trigonal SrSi2 in P-3m1, trigonal; r2SCAN+rVV10; magnetic moment: 0.0 μB per atom
Y2Si2O7 in P21/m; DD-r2SCANH with spin-orbit coupling; excess of the least direct gap over the band gap by DD-r2SCANH: 0.12 eV
trigonal Nb2LiRbSe4 in P-3m1, trigonal; r2SCAN+rVV10; bulk modulus: 70 GPa
rhombohedral ordered BeTe0.8Se0.2 in R3m, rhombohedral, temperature: 300; hybrid DFT (HSE06); lattice thermal conductivity along c at 300 K by the Boltzmann equation in HSE06: 36.80 W/(m K)
MnFe2O5 in Cmcm; r2SCAN+U; largest atomic moment: 3.87 μB; magnetisation: 0.00 T; lead of parallel spins over the best other order: -80 meV per magnetic atom
monoclinic Si3O6At in C2/m, monoclinic; hybrid DFT (HSE06); theoretical least direct gap: 2.64 eV
cubic ordered ScGa0.5Al0.5 in Fm-3m, cubic, (110) facet; r2SCAN+rVV10; surface energy: 1.3 J/m²
Ge3W2O12 in R-3c; DFT (r2SCAN); theoretical band gap: 3.7 eV
triclinic Al2Au2SrBa2O5 in P1, triclinic; DFT (r2SCAN); volume: 19 Å³ per atom
monoclinic AlHgCsSe3 in P21/c, monoclinic, (021) facet; DFT (r2SCAN); surface energy: 0.1 J/m²
trigonal Al3Tc3Zr2Sc4 in P-3m1, trigonal, (01-13) facet; DFT (r2SCAN); surface energy: 1.9 J/m²
Sr3W2O3N4 in Fmm2; rev-vdW-DF2; density: 7.29 g/cm³; energy above competing phases: 27 meV/atom
1T-NbS2 in P-3m1; vdW-DF-cx; magnetic moment: 0.0 μB per atom
rhombohedral WSiP3 in R3m, rhombohedral; rev-vdW-DF2; volume: 16 Å³ per atom
rhombohedral ordered Sn0.75Ge0.25S in R3, rhombohedral; r2SCANh; theoretical band gap: 2.2 eV; vs experiment: Sn0.75Ge0.25S (Pnma): band gap 1.27 eV (nanostructure, diffuse reflectance)
MoNS in R-3m; r2SCAN+rVV10; formation energy: -0.7 eV per atom
MgGeAs2 in I-42d; r2SCAN+rVV10; shear modulus: 29 GPa; Young's modulus: 75 GPa
orthorhombic RuSi2 in Cmce, orthorhombic; DFT (r2SCAN); volume: 14 Å³ per atom
orthorhombic Cu7Ge in Pmn21, orthorhombic; DFT (r2SCAN); density: 9.06 g/cm³; energy above competing phases: 4 meV/atom; cohesive energy: 3.89 eV/atom; states at Fermi level: 0.24 per eV per atom
tetragonal WAu4O5 in I-4, tetragonal; r2SCAN+U; magnetic moment: 0.0 μB per atom
rhombohedral GaNi9Co6 in R-3m, rhombohedral; DFT (r2SCAN); largest atomic moment: 1.90 μB; magnetisation: 1.13 T; size of the spin polarisation at Fermi level: 71 %; lead of parallel spins over the best other order: 83 meV per magnetic atom
orthorhombic WScB4 in Pbam, orthorhombic, (211) facet; DFT (r2SCAN); surface energy: 2.4 J/m²
tetragonal ZnCu14Si4 in I-42d, tetragonal; DFT (r2SCAN); volume: 12 Å³ per atom
monoclinic V5TaC4 in C2/m, monoclinic; DFT (r2SCAN); shear modulus: 121 GPa; Young's modulus: 312 GPa
tetragonal Sn2Cu2Pt8Y5Lu5Sb8 in I-4, tetragonal; DFT (r2SCAN); shear modulus: 54 GPa; Young's modulus: 138 GPa
tetragonal Be2Cu3B3S8 in P-4, tetragonal; hybrid DFT (HSE06); volume: 14 Å³ per atom
delafossite AlAuO2 in R-3m, rhombohedral, temperature: 300; Boltzmann equation in r2SCAN; mean lattice thermal conductivity at 300 K by the Boltzmann equation in r2SCAN: 38.17 W/(m K); lattice thermal conductivity in its worst direction at 300 K by the Boltzmann equation in r2SCAN: 34.48 W/(m K); ratio of the best direction's lattice thermal conductivity to the worst's at 300 K by the Boltzmann equation in r2SCAN: 1.16; mean width of the phonons, as a share of their frequency, at 300 K by the Boltzmann equation in r2SCAN: 0.79 %; share of the lattice thermal conductivity that is tunnelling between modes at 300 K by the Boltzmann equation in r2SCAN: 0.40 %
CrB-type VB, spin-orbit: if heavy; DFT (r2SCAN); phonon-limited resistivity at 300 K along the best direction in r2SCAN, with any correction for spin-orbit coupling: 8.84 μΩ cm; ratio of the highest to the lowest resistivity by direction in r2SCAN, with any correction for spin-orbit coupling: 1.52; phonon-limited resistivity at 77 K by Ziman's formula in r2SCAN, with any correction for spin-orbit coupling: 0.36 μΩ cm; rise of the phonon-limited resistivity with temperature at 300 K: 0.494 % per K; Drude lifetime of the electrons at 300 K in r2SCAN, with any correction for spin-orbit coupling: 28.2 fs; plasma energy in r2SCAN, with any correction for spin-orbit coupling: 4.15 eV
orthorhombic W2TaB in Cmcm, orthorhombic, (041) facet; DFT (PBEsol); work function: 4.6 eV
tetragonal ordered WGe0.25Si1.75 in P4mm, tetragonal; DFT (r2SCAN); magnetic moment: 0.0 μB per atom
tetragonal Al2Ir2OsGe5 in I4/mmm, tetragonal; r2SCAN, for the best-conducting or the mean polarisation (remark: above a zero of ε1 at 0.77 eV that is too damped to count); energy of the lowest plasmon for the best-conducting or the mean polarisation: 20.30 eV
Zr2CN in P4/mmm; phonons alone in r2SCAN, at 300 K; mean free path of electrons at 300 K in r2SCAN: 8.7 nm